First-principles data

CaCsSbCl6 (P312) was studied in DFT (r2SCAN), where its average volume per atom equals 36.9 A^3/atom.

Pd2PtHf (P4/mmm) was studied in DFT-PBEsol, where its average volume per atom equals 15.6 A^3/atom.

lutetium niobate (P2/c) was studied in r²SCAN+D3(BJ)-ATM, where its average volume per atom equals 11.7 A^3/atom.

Within DFT-PBEsol, Cr6N (P-31m) is found to have an average volume per atom of 10.5 A^3/atom.

Within hybrid DFT (HSE06), Li3PTe4 (P-43m) is found to have an average volume per atom of 39.9 A^3/atom.

VNbSiGe (Pmm2) was studied in DFT-PBEsol, where its average volume per atom equals 14.9 A^3/atom.

GaIn2YO6 (P-6m2) was studied in PET-OMat-S (machine-learned potential), where its average volume per atom equals 13.6 A^3/atom.

GaLaSi (C2/m) was studied in MACE-MPA-0 (machine-learned potential), where its average volume per atom equals 21.8 A^3/atom.

Ga2PdAgTi2 (P-6m2) (under an applied pressure of 12 GPa) was studied in hybrid DFT (HSE06), where its average volume per atom equals 14.6 A^3/atom.

Within EAM (force field), Ni5Pt (P2/m) is found to have an average volume per atom of 11.2 A^3/atom.

La4PAsSb2 (P2/m) (-0.5% uniaxial strain along [001]) was studied in DFT (r2SCAN), where its average volume per atom equals 31.9 A^3/atom.

Hf2TiTe6 (C2/m) was studied in rVV10, where its average volume per atom equals 30.3 A^3/atom.

Within r²SCAN+D3(BJ), 2H-tungsten disulphide ((0001) in-plane biaxial strain of -1%) is found to have an average volume per atom of 17.7 A^3/atom. When unstrained WS2 (P63/mmc) is measured, the volume is 17.68 Å³/atom (diffraction).

Cu4Ni2Sn3Sb3 (R32) was studied in DFT (r2SCAN), where its average volume per atom equals 18.2 A^3/atom.

NbV5N3 (Cm) was studied in DFT (r2SCAN), where its average volume per atom equals 10.9 A^3/atom.

Hg2Mg2TeSe3 (Cm) was studied in SevenNet-0 (machine-learned potential), where its average volume per atom equals 30.4 A^3/atom.